We ran LDA (VWN) on NbPtPd4 (Cmmm, No. 65) and found that its N(E) within ~0.4 eV of E_F is 0.715 states/eV per atom. We ran LDA+SOC on the (010) surface of AuAl (Pnma, No. 62) (3.5 Å thick film) and found that its work function Φ is 4.55 eV. When vanadium on the platinum site in CuPtF6 (P-1, No. 2) (1/6 substitution) is calculated with r²SCAN (remark: doubtful: the run may have ended in a false, metastable or unconverged electronic or spin state), the substitution energy is -7.57 eV. When Vac_{N}^{×} (site 3 of 4) in Nb3VN4 (P3m1, No. 156) (calculated in a cell of 32 atoms) is calculated with r2SCAN+SOC, the N(E) within ~0.4 eV of E_F is 0.536 states/eV per atom. We ran PET-OMat-S (machine-learned potential) on Ti10Zn8AlGa (I4/mmm, No. 139) and found that its E_form is -0.25 eV per atom. We ran PET-MAD-S 1.6 (machine-learned potential) on Mg6Sb2N (Fm-3m, No. 225) and found that its mean atomic volume is 19.4 Å^3/atom. When the (10-10) surface of Ca3RhGa3Ge2 (P-62m, No. 189) (11.9 Å thick film) is calculated with optB88-vdW, the calculated electronic band gap is 0.00 eV. When V_{Ge}^{×} (site 5 of 6) in SnGe6 (R-3m, No. 166) (calculated in a cell of 42 atoms) is calculated with GGA-PBEsol, the N(E) within ~0.4 eV of E_F is 0.205 states/eV per atom. We ran GGA-PBEsol on the (11-20) surface of Mg2Pd4AuBi (R-3m, No. 166) (9.1 Å thick film) and found that its γ_surf is 1.00 J/m2. When Cd5ZnS2Se4 (P31m, No. 157) is calculated with Stillinger-Weber (force field), the G_VRH is 34.02 GPa, the Hill Young's modulus E_H is 85.32 GPa, the second-order elastic constant C11 is 105.6 GPa, the second-order elastic constant C12 is 36.30 GPa, the second-order elastic constant C13 is 31.84 GPa and the second-order elastic constant C33 is 108.7 GPa. When Li substituting for Al in TiCu2Al (Fm-3m) (1 in 8) is calculated with PBEsol+DMFT, the maximum PM-phase persistent d-shell moment is 0.127 μB and the max. instantaneous d moment is 1.665 μB. We ran r²SCAN on the (11-20) surface of NaCuBrI (P3m1, No. 156) (4.3 Å thick film) and found that its γ_surf is 0.14 J/m2. When Sb2Se3 (P-3m1, No. 164) is calculated with r2SCAN+D3(BJ), the mean atomic volume is 27.5 Å^3/atom. As measured, Sb2Se3 (Pnma) has a volume of 27.09 Å³/atom (diffraction). We ran r2SCAN+D3(BJ) on a nanosheet of Hf2VTe6 (C2/m, No. 12) (2-layer) and found that its work function Φ is 5.31 eV. We ran HISS on the (11-20) surface of IrRhZn4Si2 (P-6m2, No. 187) (10.1 Å thick film) (remark: doubtful: it includes the strain energy of another functional's geometry) and found that its γ_surf is 1.68 J/m2. We ran HSE on V_{Ga}^{×} in SrCa2Ga2 (P4/mbm, No. 127) (vs. pure elements, 30 atoms/cell) (remark: doubtful: it includes the strain energy of another functional's geometry) and found that its formation enthalpy is 1.03 eV. When a neutral Li vacancy (site 3 of 3) in Li2TaO3 (C2/m) (36-atom cell) is calculated with TM, the total spin moment per cell is 0.982 μB and the largest on-site spin moment is 0.162 μB. When La2Ir6Zn (P-3m1, No. 164) is calculated with PET-OMAD-S (machine-learned potential), the E_form is -0.21 eV per atom. We ran GGA-PBEsol on the (010) surface of Ru2CoNiGe4 (Cm, No. 8) (9.3 Å thick film) and found that its N(E) within ~0.2 eV of E_F is 0.590 states/eV per atom. When the (010) surface of YWN3 (C2/m, No. 12) (3.6 Å thick film) is calculated with GGA-PBEsol, the γ_surf is 1.18 J/m2. We ran PET-OMat-S (machine-learned potential) on Ba2Cu3NiP8 (P-4m2) and found that its bulk elastic modulus is 85 GPa. When a nanosheet of Sn3S4Se2 (C2/m, No. 12) (1-layer slab) is calculated with HSE06@PBE, the calculated min. direct gap is 1.727 eV. When La3Bi2Te (P-3m1, No. 164) is calculated with r2SCAN+SOC, the N(E) within ~0.4 eV of E_F is 0.410 states/eV per atom. When Nb2WGe2 (P4/mbm, No. 127) is calculated with revTPSS, the calculated electronic band gap is 0.00 eV. When Pb5S2SeTe2 (C2/m, No. 12) is calculated with GAM, the calculated min. direct gap is 0.724 eV. When a neutral W-on-Sn antisite (next to 5 S and 1 Se) in WSn3S5Se3 (Cm) (24-atom cell, from the pure elements) is calculated with r²SCAN, the formation enthalpy is -0.63 eV. We ran WC on the (010) surface of AuSnSbTe3 (P21/m) (8.6 Å film) and found that its conduction band minimum below the vacuum level is 4.14 eV. When the (100) surface of In2Al3P5 (C2, No. 5) (4.4 Å thick film) is calculated with HSE, the conduction band minimum below the vacuum level is 3.86 eV. When V_{Pt}^{×} (site 3 of 3) in Pt3ZrTeSe7 (P3m1, No. 156) (calculated in a cell of 36 atoms) is calculated with r2SCAN+D3(BJ), the N(E) within ~0.4 eV of E_F is 0.220 states/eV per atom. We ran GGA-PBEsol on Au_{Ca} in cubic pyrochlore Ca2Ta2O7 (1/8 substitution) and found that its total spin moment per cell is 0.999 μB and its largest on-site spin moment is 0.478 μB. When Ti3MoCo2 (P4/mmm, No. 123) is calculated with GGA-PBEsol, the second-order elastic constant C33 is 324.7 GPa, the second-order elastic constant C44 is 49.51 GPa, the ν_H is 0.370, the longitudinal sound velocity v_l (polycrystalline) is 5.978 km/s, the transverse sound velocity v_t of the polycrystalline aggregate is 2.713 km/s and the Debye temperature from elastic constants is 382.0 K. We ran r2SCAN+D3(BJ) on V_{S}^{×} (next to 2 Hf and 1 Zr) in Hf2ZrTaS8 (C2/m, No. 12) (calculated in a cell of 36 atoms) and found that its average outward displacement of the defect's nearest neighbors is 0.311 Å and its maximum host-atom displacement Δr_max is 0.318 Å.